Computed values

At the PBE+U level, Rb2Sb2Fe2O7 (space group P-3m1) shows a magnetic moment of 0.00 μB per atom.

According to PBE, monoclinic CuSnO3 (space group C2/m) has a magnetic moment of 0.20 μB per atom.

According to r2SCAN, rhombohedral CsMnCl3 (space group R3m) has a magnetic moment of 0.33 μB per atom.

According to PBE, rhombohedral Cr2Se3 (space group R-3) (-1.2% biaxial strain in the (0001) plane) has a magnetic moment of 1.20 μB per atom.

At the PBE level, tetragonal RhCo2Pt3 (space group P4/mmm) (uniaxially strained by +1% along [100]) shows a magnetic moment of 0.80 μB per atom.

According to r2SCAN, rhombohedral CuZnFe4O8 (space group R3m) has a magnetic moment of 0.79 μB per atom. As measured, Cu0.5Zn0.5Fe2O4 (alloy, Fd-3m) has a saturation moment per atom of 0.671 μB.

At the LDA level, rhombohedral TiAlO3 (space group R3c) shows a magnetic moment of 0.20 μB per atom.

At the SCAN level, double perovskite Ba2FeMoO6 (space group Fm-3m) (+1.5% uniaxial strain along [111]) shows a magnetic moment of 0.40 μB per atom. In the lab, unstrained Ba2FeMoO6 (Fm-3m) shows a saturation moment per atom of 0.37 μB (polycrystal, 8 K, SQUID magnetometry).

According to PBE, Sr2MnO4 (space group I4/mmm) (-0.8% biaxial strain in the (001) plane) has a magnetic moment of 0.00 μB per atom.

At the vdW-DF-cx level, trigonal ScVI6 (space group P-31m) shows a magnetic moment of 0.25 μB per atom.

According to PBEsol, cubic PbSrFeBiO6 (space group F-43m) (P = 4 GPa) has a magnetic moment of 0.29 μB per atom.

At the PBE level, KCoF3 (space group P4/mmm) shows a magnetic moment of 0.00 μB per atom.

According to HSEsol, PbRu2ZrO6 (space group P4/mmm) has a magnetic moment of 0.20 μB per atom.

According to PBE, FeSe (space group P63/mmc) (on the lattice of FeS) has a magnetic moment of 0.00 μB per atom.

At the PBEsol level, trigonal Fe2Co7Ni (space group P3m1) shows a magnetic moment of 1.67 μB per atom.

At the PW91 level, cubic IrCoNiAl (space group F-43m) shows a magnetic moment of 0.55 μB per atom.